Simulation summary

## calcium zirconium phosphide CaZrP (space group P4/nmm)
DFT-LDA results
electronic density of states near the Fermi level (within about 0.2 eV): 0.354 states/eV per atom

## CsCl-type PdIn, +1.5% [111] uniaxial strain
DFT (PBEsol) results
electronic density of states near the Fermi level (within about 0.2 eV): 0.352 states/eV per atom
average electron speed at the Fermi level: 9.916 10⁵ m/s
strain energy: 1.545 meV atom⁻¹
uniaxial stress (tension positive): 2.126 GPa

## lutetium zirconium titanium phosphide LuZrTi₂P₂ (space group I4mm)
HSE12s results
electronic density of states near the Fermi level (within about 0.2 eV): 0.505 states/eV per atom

## Sr-Mg-Cu compound SrMgCu (space group P4/nmm)
r2SCAN meta-GGA results
electronic density of states near the Fermi level (within about 0.2 eV): 0.637 states/eV per atom
Drude plasma energy ħω_p averaged over directions: 4.893 eV
intraband plasma energy for polarisation parallel to the basal plane: 5.498 eV
Drude plasma energy ħω_p along the c axis: 3.370 eV
bulk resistivity × MFP, directional mean: 13.80 10⁻¹⁶ Ω m²
basal-plane resistivity scaling figure of merit (ρ_0λ): 11.27 10⁻¹⁶ Ω m²

## WPt2Cu (space group P4/mmm), +1.5% biaxial strain in the (100) plane, other dimensions held
HISS+SOC results
electronic density of states near the Fermi level (within about 0.2 eV): 0.287 states/eV per atom
average electron speed at the Fermi level: 7.310 10⁵ m/s
strain energy: 11.11 meV atom⁻¹
average in-plane stress (tensile positive): 7.893 GPa

## ZrPd2Sn (space group Fm-3m)
DFT-LDA results
electronic density of states near the Fermi level (within about 0.2 eV): 0.434 states/eV per atom
average electron speed at the Fermi level: 4.920 10⁵ m/s

## Cu-Co-Pt compound CuCo₃Pt₂ (space group P2/m)
AM05 results
electronic density of states near the Fermi level (within about 0.2 eV): 1.223 states/eV per atom
spin polarization near the Fermi level: -67.05 %
largest atomic spin magnetic moment: 1.743 μB

## ordered HfSe₁.₅Te₀.₅ (space group P3m1)
r²SCAN+D3(BJ) results
electronic density of states near the Fermi level (within about 0.2 eV): 0.135 states/eV per atom

## InB₃Sb₂As₂ (space group Amm2), -4.5% biaxial strain parallel to (001)
r²SCAN+D3(BJ)-ATM results
electronic density of states near the Fermi level (within about 0.2 eV): 0.190 states/eV per atom
strain energy: 41.83 meV atom⁻¹
average in-plane stress (tensile positive): -8.200 GPa

## FeC₂N₂S₂ (space group C2/m), -1.5% [100] uniaxial strain
DFT-LDA results
remark: not the ground state
electronic density of states near the Fermi level (within about 0.2 eV): 0.625 states/eV per atom
spin polarization near the Fermi level: -69.20 %
largest atomic spin magnetic moment: 3.319 μB
observed: unstrained FeC2N2S2 (C2/m): ordered moment 4.95 μB (for Fe, 10 K, neutron powder diffraction)

## Ti-Nb-Au compound Ti₂NbAu (space group P4/mmm), at the lattice parameters of Zr₂NbAu
HSE06 hybrid DFT results
electronic density of states near the Fermi level (within about 0.2 eV): 0.884 states/eV per atom
average electron speed at the Fermi level: 3.990 10⁵ m/s

## Ga₂AlPSb₂ (space group P3m1), +1.5% [11̄00] uniaxial strain
r2SCAN meta-GGA results
electronic density of states near the Fermi level (within about 0.2 eV): 0.027 states/eV per atom
strain energy: 1.681 meV atom⁻¹
uniaxial stress (tension positive): 1.369 GPa